Calculated properties

| Formula | Symmetry | Method | Result | lab value |
|---|---|---|---|---|
| FeVO(PO4) | #15 | r2SCAN+U | theoretical least direct gap 1.15 eV | - |
| zincblende magnesium telluride | - | HSE06 | theoretical least direct gap 3.27 eV; density 3.73 g/cm³; energy above competing phases -505 meV/atom | band gap = 3.5 eV (quoted in the Experimental column of Table 1); MgTe (hexagonal, P63mc): density = 3.86 g/cm³ |